DFT results

| Crystal | Symmetry | System | Theory | Remark | Result | measured |
|---|---|---|---|---|---|---|
| Ba2Eu2InGa3Al4 | I4mm | - | HSE06 | - | N(E) within ~0.4 eV of E_F 0.239 states/eV per atom; degree of spin polarisation around E_F 20.38 %; largest atomic spin magnetic moment 7.000 μB | - |
| As1 Se1 Tl1 Zn1 | R3m | - | optB88-vdW | - | cell volume per atom 27.9 Å³/atom | - |
| Au1 La1 N1 | P4/nmm | - | HSE06 | - | calculated energy gap 0.00 eV | - |
| Co1 Pt3 | I4/mmm | - | PET-OMat-S (machine-learned potential) | - | cell volume per atom 14.6 Å³/atom | Co1 Pt3 (Pm-3m): volume = 14.06 Å³/atom (diffraction) |
| Mg2Cd3S4Se | Imm2 | +1.5% biaxial strain in the (001) plane, other dimensions held | r²SCAN | - | strain energy 4.239 meV atom⁻¹; average in-plane normal stress (+ tensile, − compressive) 1.753 GPa | - |
| Al1 Ga1 N2 | R3m | (0001) plane strained biaxially by +2%, remaining dimensions unchanged | B3LYP | - | calculated smallest direct gap 4.199 eV | - |
| Si1 Ta1 Zr1 | P4/nmm | - | PBEsol | - | lowest optical-branch frequency at the BZ center (negative for an imaginary mode) 132.2 1/cm; e-ph resistivity at 300 K (I ∥ ab) 12.23 μΩ-cm; c-axis electron-phonon resistivity at 300 K 35.64 μΩ-cm; total EPC strength λ 0.234; electron mean free path λ (300 K) 11.04 nm | - |
| Ac1 Br1 Mg1 Sn1 | R-3m | - | rVV10 | - | ΔH_f -1.09 eV/atom | - |
| Cd5 Se8 Sn3 | R-3m | -3% (0001) biaxial strain | PET-OMat-S (machine-learned potential) | - | strain energy 11.47 meV atom⁻¹; average in-plane normal stress (+ tensile, − compressive) -2.499 GPa | - |
| Al1 As4 Y3 | R3m | - | PBEsol | without LO-TO splitting | highest Γ-point phonon frequency 338 1/cm | - |
| Ge1 Se8 Sn3 | C2 | - | r²SCAN | - | longitudinal sound speed in the polycrystalline material 2.403 km s⁻¹; speed of sound (shear waves, polycrystal) 1.384 km s⁻¹; Debye temperature Θ_D from the average sound velocity 144.8 K | - |
| Al1 Ti1 W2 | Imm2 | - | vdW-DF | - | N(E) within ~0.4 eV of E_F 0.709 states/eV per atom | - |